DFT results

Ba5W2N7 (P-1) by r2SCAN -> G 26 GPa, Young's modulus 68 GPa
Sr4Cu2O7 (Cmmm) by r2SCAN+U -> G 32 GPa, Young's modulus 82 GPa
CaGeTe2 (R-3m, #166) by HSE06 -> calculated minimum direct band gap 2.09 eV, calculated band gap including spin-orbit coupling 1.89 eV, crystal density 5.13 g/cm3, energy relative to the most stable decomposition products 97 meV per atom
2H-copper scandium oxide by r2SCANh -> atomic volume 12.7 A^3/atom; vs measured: volume = 12.79 Å³/atom (250 K, diffraction)